First-principles data

According to LAK, Ta3Al5 in Pmmm (+2.4% biaxial strain in the (010) plane, other dimensions held) has a density of states N(E) averaged over approximately EF ± 0.2 eV of 0.434 states/eV per atom.
According to vdW-DF-cx, CrFePtPd in Pmm2 (+1.12% shear strain between [001] and [010]) has a calculated band gap Eg of 0.00 eV.
At the rev-vdW-DF2 level, YNbO4 in P21 shows an average electron effective mass of 1.66 m₀.
At the HSE level, Sn2PtSe6 in P-3m1 (on the lattice of Sn2PtS6) (remark: doubtful: the gap is so narrow that the bands may be crossed or inverted) shows a calculated band gap Eg of 0.10 eV.
According to GGA-PBEsol, GdCr2Ge2 in I4/mmm (remark: doubtful) has a net magnetization of 1.67 μB/atom.
At the PBE+D3(BJ) level, W2S3Te in Imm2 (+0.8% biaxial strain in the (010) plane) shows an atomic volume of 19.6 Å³/atom.
According to r²SCAN, PdNiGe2 in Pmn21 has a density of states N(E) averaged over approximately EF ± 0.2 eV of 0.304 states/eV per atom.
In experiments on Si3N4 (P63/m), the volume is 10.42 Å³/atom (diffraction). According to MS2, willemite-II Si3N4 in I-43d has an atomic volume of 9.5 Å³/atom.
According to HSE06@PBE, Ca2SbPO6 in Fm-3m has a calculated band gap Eg of 2.89 eV.
According to GGA-PBE, SnSi2O6 in C2 has an average electron effective mass of 0.64 m₀.
At the PET-OMat-S (machine-learned potential) level, ordered Ta0.5Nb0.5Al3 in C2/m shows an E_form of -0.37 eV atom⁻¹.
At the LDA level, SnSi5Ge6 in Pm (+1.6% uniaxial strain along [100], other dimensions held) (remark: doubtful: the gap is so narrow that the bands may be inverted) shows a directional harmonic mean hole mass ⟨1/mh*⟩⁻¹ of 0.112 m₀.
According to GGA-PBE, ordered Ge0.3Si0.7 in Cm has a directional harmonic mean hole mass ⟨1/mh*⟩⁻¹ of 0.190 m₀.
At the GGA-PBEsol level, Na6CS in P-6m2 shows an atomic volume of 21.2 Å³/atom.
At the GLLB-SC level, MgCdZn2S4 in Pm shows a calculated band gap Eg of 3.49 eV.
According to GGA-PBEsol, MnS in R-3m (+1.5% biaxial strain in the (10-10) plane) has a strain perpendicular to the (10-10) plane of -1.114 %.
At the GGA-PBEsol level, VNbO4 in I-4m2 (spins alternating (001) planes) shows a length of lattice vector a of 3.858 Å, a cell length c of 9.632 Å, a mass density of 4.816 g/cm³ and a mean nearest-neighbor separation of 1.969 Å.
At the LDA level, MgZn2O3 in Cmc21 (+3% biaxial strain in the (001) plane, other dimensions held) shows a directional harmonic mean hole mass ⟨1/mh*⟩⁻¹ of 0.705 m₀.
At the r2SCAN+rVV10 level, Sc3YAlN5 in R3m shows a directional harmonic mean hole mass ⟨1/mh*⟩⁻¹ of 0.405 m₀.
At the GGA-PBE level, NiCo3Si8 in Cmmm (-0.8% biaxial strain in the (010) plane) shows a density of states N(E) averaged over approximately EF ± 0.4 eV of 0.267 states/eV per atom, an E(ε) − E(0) of 0.983 meV/atom and a mean in-plane stress (negative in compression) of -1.613 GPa.
According to r²SCAN, antifluorite Ir2P has a density of states N(E) averaged over approximately EF ± 0.2 eV of 0.268 states/eV per atom and a mean Fermi speed of 10.99 10⁵ m/s.
According to MACE-MPA-0 (machine-learned potential), CoPt2NiSi4 in Pm has an atomic volume of 13.6 Å³/atom.
At the LDA level, Y4PTe3 in Pm-3m shows a calculated band gap Eg of 0.00 eV.
At the LDA level, BaSrHf2O6 in R3m (remark: doubtful) shows an E_form of -3.68 eV atom⁻¹.
At the GGA-PBEsol level, A-Gd2O3 (remark: doubtful) shows an average electron effective mass of 3.13 m₀.
According to LDA, InB2N2P in P3m1 has an average electron effective mass of 0.27 m₀.
According to GGA-PBE, YNi2B2C in I4/mmm has a density of states N(E) averaged over approximately EF ± 0.2 eV of 0.494 states/eV per atom.
When SiC (P63mc) is measured, the volume is 10.36 Å³/atom (6-layer polytype, diffraction). At the GFN1-xTB (tight binding) level, moissanite-6H (SiC) (started as P63mc) shows an atomic volume of 11.3 Å³/atom.
At the SevenNet-0 (machine-learned potential) level, In6AlN7 in C2/m shows an E_form of 0.10 eV atom⁻¹.
According to optB88-vdW, TiHf2NbS8 in Cmm2 has an atomic volume of 21.5 Å³/atom.
According to vdW-DF2, InB3N4 in P-43m has a directional harmonic mean hole mass ⟨1/mh*⟩⁻¹ of 0.809 m₀, a modulus of rigidity (Hill average) of 128.9 GPa, a Hill-averaged Young's modulus of 325.3 GPa, a c11 of 404.5 GPa and a c12 of 139.3 GPa.
According to LDA, LaYAl2O6 in P-3m1 has a calculated smallest direct gap of 3.550 eV.